Computed values

Ge1 Sb1 Sc1 Sn1 Te5 in P3m1, No. 156
functional: HSEsol
calculated band-gap energy: 0.76 eV

M'-type YTaO4(010) surface, 16.3-Å-thick slab
functional: HSE06@PBE
calculated band-gap energy: 6.04 eV
expt.: YTaO4 (P2/c): optical gap 5.1 eV (at an unstated temperature, from absorption and luminescence, on a powder)